DFT results

At the DFT (PBEsol) level, Hg₃ZnTe₄ [Amm2, No. 38] shows a V/N of 32.8 Å³/atom.
According to HSE06 hybrid DFT, Sc₃Si [Pm3̄m, No. 221] has a D(E) averaged from about 0.2 eV below to about 0.2 eV above EF of 1.521 states/eV per atom and a ⟨vF⟩ of 2.801 10⁵ m/s.
According to OFR2, aluminum orthoarsenate (AlAsO₄) [Cmmm, No. 65] has a formation energy per atom of -2.02 eV per atom. When AlAsO4 (P3121) is measured, the formation enthalpy is -1431.1 kJ/mol (298.15 K).
At the PBEsol0 level, chalcopyrite magnesium silicon nitride (+1.5% uniaxial deformation along [110]) shows a computed lowest direct band-gap energy E_dir of 5.565 eV. Experiment gives MgSiN2 (Pna21) a smallest direct gap of 6.35 eV (film, optical transmittance).
At the r2SCAN meta-GGA level, LiRuCl₆ [P1̄, No. 2] (remark: doubtful) shows a directional harmonic mean hole mass ⟨1/mh*⟩⁻¹ of 1.538 m0.
At the r2SCAN+rVV10 level, MgRuCuSn [F4̄3m, No. 216] shows a D(E) averaged from about 0.2 eV below to about 0.2 eV above EF of 0.473 states/eV per atom, a ⟨vF⟩ of 6.334 10⁵ m/s, an isotropically averaged Drude plasma energy of 5.991 eV and a ⟨ρλ⟩ (orientational average) of 9.730 10⁻¹⁶ Ω m².
According to HSE06 hybrid DFT, Ba2LaZrO6 [C2/m] (at 12 GPa) has a D(E) averaged from about 0.2 eV below to about 0.2 eV above EF of 0.646 states/eV per atom.
At the MACE-MPA-0 (machine-learned potential) level, Mg3InSc4Ni2 [Amm2] shows a Debye characteristic temperature from elastic data of 338.5 K.
At the HSE06 hybrid DFT level, Mg3Zr [P-6m2] shows a formation energy per atom of 0.04 eV per atom.
According to r2SCAN meta-GGA, LaAgCdP₂ [P3m1, No. 156] has a lowest optical-branch frequency at the BZ center (negative for an imaginary mode) of 69.38 cm^-1, a lattice thermal conductivity at room temperature, averaged over x, y and z of 2.816 W m-1 K-1, a basal-plane (⊥ c) lattice thermal conductivity at room temperature of 3.286 W m-1 K-1, a c-axis lattice thermal conductivity at room temperature of 1.874 W m-1 K-1 and a κl,avg (300 K, no isotope scattering) of 2.834 W m-1 K-1.
According to r2SCAN+rVV10, Zr₃Mn₃Co₃SiGe₂ [Imm2, No. 44] has a directional harmonic mean hole mass ⟨1/mh*⟩⁻¹ of 0.466 m0.
According to HSE06 hybrid DFT, ScGaO3 [R32] (remark: doubtful: it includes the strain energy of another functional's geometry) has a formation energy per atom of -2.81 eV per atom.